cubic rhenium trioxide (ε_biax = -1% in the (111) plane) was studied in r2SCAN, where its ρ_0 × λ (∥ c) equals 12.68 10⁻¹⁶ Ω m², its strain energy per atom equals 2.671 meV atom⁻¹ and its ⟨σ_∥⟩ (tension positive) equals -3.280 GPa.

alpha-germanium monotelluride (space group R3m, #160) was studied in LDA (remark: without LO-TO splitting), where its highest-frequency Γ mode without LO–TO splitting equals 122 cm⁻¹. Measurements on it find a highest zone-centre phonon of 127 cm⁻¹ (rhombohedral ferroelectric, Raman scattering).

AgCuAl2 (space group P4/mmm, #123) was studied in PBE, where its mean density of states in a window of roughly ±0.2 eV centred on E_F equals 0.376 states/eV per atom and its avg. Fermi velocity v_F equals 9.165 10⁵ m/s.

Within PBEsol, TiNbMoRh (space group F-43m, #216) is found to have a bulk resistivity at room temperature of 17.4 micro-ohm cm.

Ni2Ga3 (space group P-3m1) was studied in PBE, where its mean density of states in a window of roughly ±0.2 eV centred on E_F equals 0.273 states/eV per atom.

Within LDA, rhombohedral aluminium carbide (space group R-3m, #166) (uniaxial [0001] strain of +0.8%) is found to have a volume of 11.3 Å³/atom. In the lab, unstrained Al4C3 (R-3m) shows a volume of 11.42 Å³/atom (diffraction).

Cd2SnSSe2 (space group I4mm, #107) (lattice fixed to that of Pb2SnSSe2) was studied in PBE, where its mean density of states in a window of roughly ±0.2 eV centred on E_F equals 0.181 states/eV per atom.

L12 TiPd3 was studied in PBEsol, where its total EPC strength λ equals 0.067 and its electron MFP at 300 K equals 43.46 nm.

Within PBEsol, sudburyite (palladium antimonide) (ε_biax = +3% in the (0001) plane) is found to have a (0001) out-of-plane strain of -2.821 %.

Within PBEsol, niobium iron antimonide (NbFeSb) (space group F-43m, #216) is found to have a unit-cell parameter a of 5.888 Å, a theoretical density of 8.803 g/cc, a mean distance to the closest neighbouring atom of 2.549 Å and a mean bond length at the Fe site for 8-fold coordination of 2.549 Å. As measured, it has a = 5.953 Å (polycrystal, X-ray diffraction).

Within TPSS, zinc-blende ZnS (space group F-43m) (+3% biaxial strain in the (001) plane) is found to have a hole effective mass (harmonic mean over directions) of 0.392 m₀, a strain energy per atom of 4.368 meV atom⁻¹ and a ⟨σ_∥⟩ (tension positive) of 1.859 GPa. When unstrained ZnS (zincblende, F-43m) is measured, the hole mass is 0.59 m_e (300 K).

Within r2SCAN, inverse perovskite Sc3InC is found to have a mean density of states in a window of roughly ±0.2 eV centred on E_F of 0.102 states/eV per atom.